Computed values

When tetragonal SnMg₂SiN₄ (I4̄2m, No. 121) (+0.5% strain applied along the [001] axis) is calculated with DSH, the calculated min. direct gap is 3.760 eV and the median photon energy hν for optical transitions is 9.368 eV. When orthorhombic BiCu₂LaO₂Se₂ (Cmm2, No. 35) (in the LaCu₂BiO₂Te₂ lattice) is calculated with M05, the calculated min. direct gap is 2.068 eV and the median photon energy hν for optical transitions is 6.206 eV. When LiGaSe2 (P4/nmm) (Pccm order with 0% unlike pairs) is calculated with RPA@r²SCAN, the heat of formation is -0.6 eV/atom. When tetragonal CdZnSr₄Si₄O₂S₁₂ (P4̄, No. 81) is calculated with HSE06, the calculated min. direct gap is 4.493 eV, the directional harmonic mean hole mass ⟨1/mh*⟩⁻¹ is 1.285 m_0, the modulus of rigidity (Hill average) is 16.64 GPa, the Young's modulus (Voigt–Reuss–Hill average) is 44.35 GPa, the elastic stiffness coefficient c11 is 81.27 GPa and the elastic stiffness coefficient c12 is 33.82 GPa. When BaVO3 (Pm-3m) (-3% uniaxial strain along [111]) is calculated with PBEsol, the DOS near EF (about ±0.2 eV) is 0.331 states/eV per atom, the DOS spin polarization near EF is 10.09 %, the strain-induced change in total energy is 11.85 meV atom⁻¹ and the uniaxial tensile stress (negative in compression) is -10.48 GPa. When B2CS (I-42d) is calculated with MS2 (remark: doubtful: it includes the strain energy of another functional's geometry), the heat of formation is -0.3 eV/atom. We ran B1WC on hexagonal HfClI₃ (P6₃mc, No. 186) and found that its calculated min. direct gap is 4.198 eV. We ran PBEsol on orthorhombic Ni₂Pd₃RuSi₃ (Amm2, No. 38) and found that its compression modulus is 213 GPa. When monoclinic Cd₂Na₂RbCsO₄ (C2, No. 5) ((001) plane strained biaxially by +2.4%) is calculated with TM, the calculated band gap is 1.3 eV. We ran MACE-MPA-0 (machine-learned potential) on tetragonal NiPd₂Mn₂Co₃ (P4̄m2, No. 115) and found that its heat of formation is 0.0 eV/atom. Measurements on AgTlSe (Pnma) find a volume of 25.11 Å³/atom (diffraction). When tetragonal AgTlSe (P4/nmm, No. 129) is calculated with BEEF-vdW, the V/N is 28 A^3/atom. When orthorhombic Al₃GaSbPAs₂ (Imm2, No. 44) (Imm2 atomic arrangement with 100% mixed pairs) is calculated with DD-r²SCANH, the calculated band gap is 1.4 eV. When Sc3Pd2Hg (P4/mmm) is calculated with PET-OMat-S (machine-learned potential), the V/N is 19 A^3/atom. We ran PET-MAD-S 1.6 (machine-learned potential) on trigonal Zn₆STe₅ (P3m1, No. 156) and found that its heat of formation is -0.6 eV/atom. When cubic PdPt₇ (Fm3̄m, No. 225) ((001) plane strained biaxially by +0.75%) is calculated with LDA, the calculated band gap is 0.0 eV. We ran r²SCAN on tetragonal InNiLa₂Mg (P4/mmm, No. 123) (shear strain of +3% between the [110] and [001] directions) and found that its average nearest-neighbor distance ⟨dNN⟩ is 2.781 angstrom, its shortest La–X distance (X in the first shell) is 2.650 angstrom and its longest La bond length in the first coordination shell is 2.650 angstrom. When hexagonal CdCoSc₃ (P6₃/mmc, No. 194) is calculated with PBEsol, the DOS near EF (about ±0.2 eV) is 1.217 states/eV per atom. When IrO2 (Pa-3) (at 20 GPa) is calculated with r²SCAN, the DOS near EF (about ±0.4 eV) is 0.593 states/eV per atom. We ran r²SCAN+D3(BJ) on C5H5BrIN (P21/m) and found that its heat of formation is -0.1 eV/atom. When CoNi3Si2 (P-6m2) is calculated with TM, the DOS near EF (about ±0.2 eV) is 0.640 states/eV per atom. When tetragonal zirconium monosulfide (P4/nmm, No. 129) (-1% strain applied along the [100] axis) is calculated with LDA, the DOS near EF (about ±0.2 eV) is 0.710 states/eV per atom and the average Fermi velocity is 4.475 10⁵ m/s. When orthorhombic Sc₃MgO (Cmmm, No. 65) is calculated with PBEsol, the DOS near EF (about ±0.2 eV) is 0.632 states/eV per atom. We ran PBEsol on cubic NiInSb (F4̄3m, No. 216) and found that its V/N is 20 A^3/atom. When orthorhombic Sr₄SeTe₃ (Cmmm, No. 65) (+2.4% strain applied along the [100] axis) is calculated with PBEsol (remark: doubtful), the average electron effective mass is 0.34 m_0. When tetragonal Ni₃CoV₂ (P4/mmm, No. 123) is calculated with HSE06 (remark: doubtful: the cell isn't fully relaxed), the V/N is 11 A^3/atom. When tetragonal V₂KS₂O (P4/mmm, No. 123) is calculated with HSE06, the heat of formation is -1.9 eV/atom. We ran HSE06 on ZrTa3 (Fm-3m) and found that its DOS near EF (about ±0.2 eV) is 1.174 states/eV per atom and its average Fermi velocity is 5.524 10⁵ m/s. When MnFe6 (C2/m) is calculated with N12 (remark: not the ground state), the DOS near EF (about ±0.2 eV) is 1.662 states/eV per atom, the DOS spin polarization near EF is -6.32 % and the maximum local spin moment is 0.716 Bohr magnetons. When dimorphite (As4S3) (Pnma) is calculated with HSE06+D3, the calculated band gap is 3.0 eV. We ran DD-PBE0 on monoclinic C₂H₅N₇O₄ (P2₁/c, No. 14) (external pressure of 1.5 GPa) and found that its calculated min. direct gap is 4.548 eV. We ran PET-OMat-S (machine-learned potential) on cubic AlNiCo₂ (Fm3̄m, No. 225) (-0.8% strain applied along the [111] axis) and found that its V/N is 11 A^3/atom. When Zn2HgTe3 (P1) (-2.4% uniaxial strain along [001]) is calculated with r²SCANh, the calculated band gap is 1.0 eV.